First-principles data

With hybrid DFT (HSE06), we obtain for CaIn2SrCl6 (R3) an average volume per atom of 32.8 Å^3/atom.

Calculations on Au2MgSiS3Se (Cm) with PET-OMat-S (machine-learned potential) yield a minimum optical phonon frequency ω_min at the Γ point (imaginary modes negative) of 34.84 1/cm.

Calculations on TiTaMo5 (Fmm2) with MACE-MPA-0 (machine-learned potential) yield a G_VRH of 86.08 GPa, a polycrystalline Young's modulus (Hill) of 232.2 GPa, a Poisson's ratio (Hill) of 0.349, a longitudinal sound velocity v_l (polycrystalline) of 5.963 km s⁻¹, an isotropic aggregate V_S of 2.875 km s⁻¹ and a Debye temperature from elastic constants of 380.7 K.

With DFT (r2SCAN), we obtain for Mn6Bi2P (P-62m) (spins ferromagnetic) (remark: doubtful: it relaxed to a cell whose proportions differ from the given one's by over 8%) a density of electronic states g(E) within roughly 0.2 eV on either side of the Fermi level of 0.324 states/eV per atom, a spin polarization near the Fermi level of 72.12 % and a largest single-site spin moment (m_max) of 3.822 μ_B.

Calculations on Ru6In5Sn (Cmmm) with PET-OMat-S (machine-learned potential) yield a ΔE_f of 0.07 eV per atom.

With DFT (LDA), we obtain for AgHg2GaS4 (I-42m) an average volume per atom of 22.7 Å^3/atom.

With GW (G0W0 from r²SCAN), we obtain for Sn4CdSe2Te3 (R3m) a calculated band gap of 0.23 eV.

With DFT (r2SCAN), we obtain for CaSb4 (P2_1/c) a B_0 of 30 GPa.

Calculations on NpBr3 (P63/m) with DFT-PBEsol yield a mass per unit volume of 6.928 g cm⁻³, a mean nearest-neighbor separation of 3.003 Å, a lattice parameter a of 7.787 Å, a c lattice constant of 4.352 Å and an average Br-site bond length (3 nearest neighbors) of 3.026 Å. Experiment gives it a density of 6.62 g/cm³ (α, hexagonal) and a = 7.917, c = 4.382 Å (diffraction).

With mBEEF, we obtain for PbSnO2 (Pmmn) (on the lattice of BaSnO2) a strong optical absorption onset E_onset at 10 μm⁻¹ of 1.799 eV, a reflectivity R(λ = 589 nm) of 16.81 %, a RI at 589 nm of 2.273, an optical extinction coefficient at a wavelength of 589 nm of 0.467, a RI at 193 nm of 1.780 and an optical extinction coefficient at a wavelength of 193 nm of 1.296.

Calculations on Pt2Al (Pnma) (biaxial ε_∥ = +2.4%, (010) plane) with EAM (force field) (remark: doubtful: it relaxed to a cell whose proportions differ from the given one's by over 8%) yield a ΔE vs. the undeformed cell of 9.773 meV/atom and an average in-plane stress (tensile positive) of 3.958 GPa.

With DFT-PBEsol, we obtain for TiRuNi3Ga3 (Amm2) a density of electronic states g(E) within roughly 0.2 eV on either side of the Fermi level of 0.636 states/eV per atom.

With DFT (r2SCAN), we obtain for MoCu4 (I4/m) a density of electronic states g(E) within roughly 0.2 eV on either side of the Fermi level of 0.786 states/eV per atom.

With DFT (r2SCAN), we obtain for TaS2H (R3m) a calculated smallest direct gap of 2.478 eV.

With DFT-PBEsol, we obtain for Co5Cu3 (R-3m) (biaxial ε_∥ = +1.5%, (0001) plane) an out-of-plane strain normal to (0001) of -0.852 %.

Calculations on LuInCu2Te4 (P2/m) with hybrid DFT (HSE06) yield a calculated band gap of 0.62 eV.